Calculated properties

CdZn₃S₄ in Amm2 was studied in PBEsol, where its minimum optical phonon frequency ω_min at the Γ point (imaginary modes negative) equals 25.58 cm-1. Ti₄SiSn in C2/m (on the lattice of Ti4AlSn) was studied in HSE12s, where its density of states within about 0.2 eV of the Fermi energy equals 0.638 states/eV per atom. Ti₂N in P3̄m1 (+2.4% shear strain between [11-20] and [1-100]) was studied in r2SCAN, where its density of states within about 0.2 eV of the Fermi energy equals 0.943 states/eV per atom, its Fermi-surface average of vF equals 2.342 10⁵ m/s, its strain energy equals 3.474 meV per atom and its shear stress τ equals 3.821 GPa. Within PBEsol, CuZr₂As₄ in P4̄m2 (+1.5% biaxial strain in the (001) plane) (remark: without LO-TO splitting) is found to have a top zone-centre optical mode of 248 cm-1. Within LDA, Ga₅N₂P₂As in Imm2 is found to have an average electron effective mass of 0.07 m_0. Within HSE06, AgScBa₂O₄ in P4/mmm is found to have a volume per atom of 18 Å³ per atom. Within LAK, HfLi₂F₆ in P3̄1m is found to have a volume per atom of 11 Å³ per atom. When it is measured, the volume is 11.06 Å³/atom (293 K, diffraction). IrY₂Si in Amm2 (-1% uniaxial strain along [001]) was studied in r2SCAN, where its minimum optical phonon frequency ω_min at the Γ point (imaginary modes negative) equals 89.79 cm-1.